Task: estimate the r2SCAN meta-GGA result for MnFeCo6 (space group Fm-3m, cubic) (fixed MnFePd6 cell).
Answer: density of states within about 0.2 eV of the Fermi energy 0.842 states/eV per atom, spin polarization around the Fermi energy -63.45 % and max. atomic spin moment m_s 3.957 μ_B

Task: estimate the DFT (PBEsol) result for SrZn2Sb2 (space group P-3m1, trigonal).
Answer: density of states within about 0.2 eV of the Fermi energy 0.040 states/eV per atom

Q: What does r2SCAN meta-GGA give for Ba3SrO4 (space group Pm-3m, cubic)?
A: The V/N is 20.4 Å³ per atom.

Task: estimate the PBE+D3 result for Rb5PH2 (space group P4/mmm).
Answer: calculated bandgap energy 0.35 eV

Task: estimate the PET-OMat-S (machine-learned potential) result for Mg2Zn2STe3 (space group Pmm2, orthorhombic).
Answer: G_VRH 17.51 GPa, VRH Young's modulus 46.01 GPa, VRH Poisson's ratio 0.314, longitudinal acoustic velocity (polycrystalline average) 3.903 km s⁻¹, transverse elastic wave velocity in the polycrystal 2.034 km s⁻¹ and θ_D from the mean sound velocity 220.2 K

When HfSiO4 (amorphous) is measured, the band gap is 6.0 eV.
Q: What does GW (G0W0 from PBEsol) give for HfSiO4 (space group I-4m2)?
A: The calculated bandgap energy is 6.23 eV.

Task: estimate the r²SCAN+D3(BJ) result for W3MoS6Te2 (space group Pm, monoclinic) (+1.5% (001) biaxial strain, out-of-plane dimension fixed).
Answer: hole conductivity effective mass (directional harmonic mean) 0.791 m₀, ΔE vs. the undeformed cell 6.608 meV atom⁻¹ and half-trace of the in-plane stress tensor (compression negative) 3.559 GPa

Task: estimate the DFT (PBEsol) result for ZrTiIr4 (space group F-43m, cubic).
Answer: V/N 16.1 Å³ per atom

Experiment gives Si3N4 (P31c) a formation enthalpy of -828.7 kJ/mol, or -1.227 eV/atom (powder, 298.15 K, fluorine combustion calorimetry).
Task: estimate the PBE+D3(BJ) result for alpha-Si3N4 (space group P31c) (remark: doubtful: it includes the strain energy of another functional's geometry).
Answer: formation energy from the elements -1.26 eV per atom

Q: What does RPBE give for a free-standing 2D crystal of TiSSe (+3% in-plane uniaxial strain perpendicular to the shortest lattice vector)?
A: The density of states within about 0.2 eV of the Fermi energy is 0.157 states/eV per atom, the ΔE vs. the undeformed cell is 5.070 meV atom⁻¹ and the 2D uniaxial stress σ (positive in tension) is 1.756 N/m.

Task: estimate the MACE-MPA-0 (machine-learned potential) result for Sr2ZrPbO6 (space group P4/mmm, tetragonal) (remark: without LO-TO splitting).
Answer: ω_max(Γ) 701 1/cm

Q: What does DFT (PBE) give for TaAs (space group P6_3/mmc, hexagonal)?
A: The density of states within about 0.2 eV of the Fermi energy is 0.309 states/eV per atom, the mean magnitude of the group velocity on the Fermi surface is 3.484 10⁵ m/s, the G_VRH is 101.2 GPa, the VRH Young's modulus is 253.9 GPa, the energy relative to the I41md phase is 82.44 meV atom⁻¹ and the VRH Poisson's ratio is 0.254.

Task: estimate the MACE-MPA-0 (machine-learned potential) result for VAg3 (space group Pm-3m, cubic).
Answer: V/N 17.7 Å³ per atom

Task: estimate the DFT (PBEsol) result for a free-standing 2D crystal of MoS2 (+1.6% in-plane uniaxial strain perpendicular to the shortest lattice vector).
Answer: conduction band minimum below the vacuum level 4.23 eV

Q: What does DFT (PBE) give for AgSbHf2O6 (space group R3, rhombohedral)?
A: The average electron effective mass is 1.20 m₀.

Task: estimate the MACE-MPA-0 (machine-learned potential) result for YLuAl2O6 (space group R3, rhombohedral).
Answer: V/N 11.4 Å³ per atom